Calculations on the (0 1 0) surface of orthorhombic tantalum oxide (Ta₂O₅) (space group No. 65) (6.5 Å thick layer) with HSE06@PBE yield a calculated band-gap energy of 3.79 eV. As measured, Ta2O5 (phase not stated) has a band gap of 4.0 eV (n-type).
Calculations on a (112̄0)-oriented rhombohedral Pb₂PF surface (space group No. 166) (6.2 Å thick layer) with DFT (LDA) yield a calculated band-gap energy of 0.00 eV.
Calculations on a 2D sheet of molybdenum telluride (MoTe₂) with DFT-PBEsol yield a calculated band-gap energy of 0.00 eV.
With HSE06@PBE, we obtain for Ga3InP3As (space group P1) a calculated band-gap energy of 1.76 eV.
With revPBE, we obtain for a (101̄1)-oriented trigonal Te surface (14.8 Å thick layer) a calculated band-gap energy of 0.00 eV. Measurements on bulk Te (hexagonal, P3121) find a band gap of 0.34 eV.
Calculations on a (1 1 1)-oriented Cu3Au-type Ni₃Pt surface (4.2 Å thick layer) with DFT-PBE yield a calculated band-gap energy of 0.00 eV.
With DFT-r2SCAN, we obtain for cubic La₄AsN₃ (space group No. 221) a calculated band-gap energy of 0.21 eV.
Calculations on the (100) surface of RuCuAl4 (space group I422) (8.9 Å film) with DFT-r2SCAN yield a calculated band-gap energy of 0.00 eV.
With DFT-PBEsol, we obtain for VCr3 (space group Fm-3m) a calculated band-gap energy of 0.00 eV.
With GW (G0W0 from PBEsol), we obtain for orthorhombic Al₂PAs (space group No. 31) a calculated band-gap energy of 1.98 eV.
Calculations on the (11-20) surface of ScAlO3 (space group R3c) (10.2 Å film) with r2SCAN0 yield a calculated band-gap energy of 6.67 eV.
With SCAN, we obtain for hexagonal lutetium yttrium iridium boride (LuYIr₆B₄) (space group No. 191) a calculated band-gap energy of 0.00 eV.
Calculations on the (0 1 0) surface of monoclinic indium aluminum phosphide (In₃AlP₄) (space group No. 8) (10.3 Å thick layer) with HSE06@PBE yield a calculated band-gap energy of 1.80 eV. In the lab, In3AlP4 (alloy, P63mc) shows a band gap of 2.05 eV (nanostructure, 300 K, cathodoluminescence).
With WC, we obtain for the (010) surface of GaAl3PAs3 (space group Cm) (6.0 Å film) a calculated band-gap energy of 0.28 eV.
With DFT-HSE06, we obtain for ZnCdO2 (space group P-4m2) a calculated band-gap energy of 1.43 eV.
With DFT (LDA), we obtain for the (100) surface of HfTi5N6 (space group C2/m) (13.5 Å film) a calculated band-gap energy of 0.00 eV.
Calculations on cubic tin selenide (SnSe₂) (space group No. 227) with DFT-HSE06 yield a calculated band-gap energy of 1.03 eV. In the lab, SnSe2 (P-3m1) shows a band gap of 1.31 eV (indirect absorption edge at 5-300 K).
Calculations on the (110) surface of zinc-blende GaN (space group F-43m) (7.9 Å film) with DFT-PBE yield a calculated band-gap energy of 1.62 eV. Experiment gives bulk GaN (β, F-43m) a band gap of 3.23 eV (300 K, direct).
With DFT-r2SCAN, we obtain for a (112̄0)-oriented trigonal Al₂NP surface (space group No. 156) (10.5 Å thick layer) a calculated band-gap energy of 1.39 eV.
Calculations on monoclinic Cd₆Te₃SSe₂ (space group No. 8) with PBE+D3 yield a calculated band-gap energy of 0.48 eV.
With DFT-PBE, we obtain for hcp Ni a calculated band-gap energy of 0.00 eV. Experimentally, Ni (Fm-3m) has a band gap of 0 eV (a metal, no gap).
Calculations on a (101̄1)-oriented hcp Zr surface (4.9 Å thick layer) with DFT-PBE yield a calculated band-gap energy of 0.00 eV. Experiment gives bulk Zr (P63/mmc) a band gap of 0 eV (a metal, no gap).
Calculations on a 2D sheet of rhombohedral LaNbN₂Cl₂ (space group No. 160) (1-layer slab) with PBE+D3(BJ) yield a calculated band-gap energy of 1.69 eV.
Calculations on the (1 0 0) surface of monoclinic scandium indium nitride (Sc₅InN₆) (space group No. 12) (6.8 Å thick layer) with DFT-HSE06 yield a calculated band-gap energy of 1.93 eV.
Calculations on a (0001)-oriented rhombohedral Ag surface (space group No. 166) (4.7 Å thick layer) with revPBE yield a calculated band-gap energy of 0.00 eV. In experiments on bulk Ag (Fm-3m), the band gap is 0 eV (a metal, no gap).
Calculations on the (1 0 0) surface of monoclinic magnesium zinc oxide (Mg₃Zn₂O₅) (space group No. 12) (13.1 Å thick layer) with PBE+D3(BJ) yield a calculated band-gap energy of 0.00 eV.
With WC, we obtain for the (10-11) surface of Ba2P (space group R-3m) (7.8 Å film) a calculated band-gap energy of 0.00 eV.
With RPBE, we obtain for rhombohedral Bi (space group R-3m) a calculated band-gap energy of 0.00 eV. As measured, it has a smallest direct gap of 0.01 eV (semimetal, gap at L point, approximate).
With DFT-PBEsol, we obtain for tetragonal Hf₂SnGeO₈ (space group No. 119) a calculated band-gap energy of 2.97 eV.
With PBE0@PBE, we obtain for a (112̄0)-oriented hexagonal SnSiC₂ surface (space group No. 186) (8.4 Å thick layer) a calculated band-gap energy of 1.37 eV.
Calculations on a 2D sheet of rhombohedral Hg₃B₂O₆ (space group No. 167) (1-layer slab) with PBE+D3(BJ) yield a calculated band-gap energy of 3.41 eV.
Calculations on the (0 1 0) surface of orthorhombic iron nickel boride (FeNiB₂) (space group No. 31) (20.8 Å thick layer) with DFT-r2SCAN (remark: doubtful) yield a calculated band-gap energy of 0.00 eV.